DFT results

At the PBEsol level, BGaP₂ (space group P4̄m2) shows a volume of 15.5 Å³ per atom.
According to PBEsol, AlB2-type hafnium diboride (space group P6/mmm) (uniaxially strained by -1.6% along [0001]) has a volume of 9.6 Å³ per atom. Experimentally, unstrained HfB2 (P6/mmm) has a volume of 9.90 Å³/atom (diffraction).
According to PET-OMAD-S (machine-learned potential), mercury(II) sulfide (HgS) (space group Cmc2₁) has a volume of 25.3 Å³ per atom. In experiments on HgS (F-43m), the volume is 25.05 Å³/atom (diffraction).
At the GFN1-xTB (tight binding) level, fluorite-type cobalt disilicide shows a volume of 13.7 Å³ per atom. Experimentally, it has a volume of 12.87 Å³/atom (diffraction).
According to r2SCAN+rVV10, hexagonal LiO (space group P63/mmc) has a volume of 7.8 Å³ per atom. As measured, it has a volume of 8.37 Å³/atom (diffraction).
According to PBEsol, 2H-zinc monosulfide has a volume of 19.2 Å³ per atom. In the lab, ZnS (P63mc) shows a volume of 19.81 Å³/atom (diffraction).
At the PET-OMAD-S (machine-learned potential) level, NbRe₂ (space group P3̄m1) shows a volume of 15.4 Å³ per atom.
At the PBE level, hcp titanium (at 15 gigapascals) shows a volume of 15.6 Å³ per atom. Measurements on Ti (P63/mmc) at ambient pressure find a volume of 17.66 Å³/atom (diffraction).
At the r2SCAN level, C15 YPt₂ shows a volume of 18.6 Å³ per atom. Experiment gives it a volume of 18.34 Å³/atom (diffraction).
According to EAM (force field), Zr2Ag (space group I4/mmm) (remark: doubtful: it relaxed to a cell whose proportions differ from the given one's by over 8%) has a volume of 21.4 Å³ per atom. In the lab, it shows a volume of 21.08 Å³/atom (diffraction).
According to PBE+D3(BJ), zinc-blende boron monophosphide (space group F4̄3m) has a volume of 11.7 Å³ per atom. When it is measured, the volume is 11.68 Å³/atom (diffraction).
According to PBE+SOC, WC-type tantalum(IV) carbide (space group P6̄m2) has a volume of 11.6 Å³ per atom. As measured, TaC (Fm-3m) has a volume of 11.04 Å³/atom (diffraction).
According to r2SCAN, Ge2SiC (space group P-4m2) (+1.5% biaxial strain in the (001) plane) has a volume of 16.7 Å³ per atom.
At the LDA level, HfSTe (space group F4̄3m) shows a volume of 25.9 Å³ per atom.
According to PBEsol, wurtzite ZnO (space group P63mc) (at 8 GPa) has a volume of 11.3 Å³ per atom. In experiments on ZnO (P63mc) at ambient pressure, the volume is 11.90 Å³/atom (293 K, diffraction).
At the PBEsol level, rock-salt PbSe (space group Fm-3m) shows a volume of 28.5 Å³ per atom. Experimentally, PbSe (Fm-3m) has a volume of 28.45 Å³/atom (120 K, diffraction).
At the optB88-vdW level, LaPb3 (space group Pm-3m) shows a volume of 31.9 Å³ per atom. Measurements on LaPb3 (Pm-3m) find a volume of 30.16 Å³/atom (diffraction).
According to MACE-MPA-0 (machine-learned potential), titanium(II) chloride (TiCl₂) (space group Fm3̄m) has a volume of 19.9 Å³ per atom.
At the PBEsol level, hcp scandium (at 3 gigapascals) shows a volume of 22.5 Å³ per atom. In experiments on Sc (P63/mmc) at ambient pressure, the volume is 25.00 Å³/atom (diffraction).
According to SevenNet-l3i5 (machine-learned potential), VCr3 (space group Fm-3m) has a volume of 12.0 Å³ per atom.
According to SevenNet-0+D3(BJ) (machine-learned potential), ordered Sc₀.₅Al₀.₅N (space group R3m) has a volume of 12.2 Å³ per atom.
According to LDA, ordered InP₀.₇₅Sb₀.₂₅ (space group I4̄2m) has a volume of 26.6 Å³ per atom.
At the PBEsol level, Cu (space group Fm-3m) shows a volume of 11.4 Å³ per atom. In experiments on Cu (Fm-3m), the volume is 11.49 Å³/atom (180 K, diffraction).
According to PBE+D3(BJ), ordered Ga₀.₅Al₀.₅Sb (space group P4̄m2) has a volume of 29.2 Å³ per atom.